Computed values

crystal; symmetry; system; method; remark; result; experiment
Hf2IrAl3; R-3m, rhombohedral; neutral antisite Al on the Hf sublattice, 24-atom host supercell; r²SCAN; -; density of electronic states g(E) within roughly 0.4 eV on either side of the Fermi level 0.563 states/eV per atom; -
rock salt GdP(001) surface; -; slab thickness = 11.3 Å; r²SCAN; -; surface energy γ 0.79 J/m^2; -
AgP2VS6; -; neutral P-on-S antisite (site 3 of 3) in a sheet, 20-atom cell; r²SCAN; not the ground state; "density of electronic states g(E) within roughly 0.4 eV on either side of the Fermi level 0.295 states/eV per atom; electron spin polarization in an energy window around EF 36.42 %; total spin magnetic moment of the cell 3 μB; largest local spin magnetic moment μ_spin 1.564 μB"; -
KAuBr3(100) surface; C2/m, monoclinic; slab thickness = 5.4 Å; HSE06; -; electron affinity (EA) 4.79 eV; -
double perovskite NaLa2RuO6; -; Li at the Na position, site fraction 1/4; optB88-vdW; not the ground state; "total spin magnetic moment of the cell 12 μB; largest local spin magnetic moment μ_spin 1.841 μB"; -
RbPdF6(11-20) surface; R-3m, rhombohedral; slab thickness = 3.9 Å; HSE06; -; vacuum work function 9.83 eV; -
2H-WTe2; -; nanosheet, 4 monolayers; LDA; -; calculated electronic band gap 0.95 eV; WTe2 (1T' monolayer, Pmn21): band gap 0.06 eV (monolayer, film, doped, ARPES)
RbNaHg2Br6(11-20) surface; R-3, rhombohedral; slab thickness = 10.7 Å; PBEsol+D3; doubtful: the cells may differ in a second way, such as a distortion that only some of them made, so their differences needn't come from the stated change; ionization energy 6.64 eV; -
La3Bi2Te; P-3m1, trigonal; neutral Te self-interstitial, 24-site supercell, all Δμ = 0 relative to the elemental phases; HSE06; doubtful: it includes the strain energy of another functional's geometry; formation enthalpy 1.64 eV; -
Pd2Au3Sn2; C2/m; -; r²SCAN; -; density of electronic states g(E) within roughly 0.2 eV on either side of the Fermi level 0.266 states/eV per atom; -
scheelite-type SrMoO4; I41/a, tetragonal; Rb at the Sr position, site fraction 1/4; BEEF-vdW; -; "total spin magnetic moment of the cell 0.999 μB; largest local spin magnetic moment μ_spin 0.113 μB"; -
Cs3KS2; P-4m2, tetragonal; neutral Cs monovacancy (site 1 of 3), 24-atom host supercell; r2SCAN+rVV10; -; "total spin magnetic moment of the cell 1 μB; largest local spin magnetic moment μ_spin 0.142 μB"; -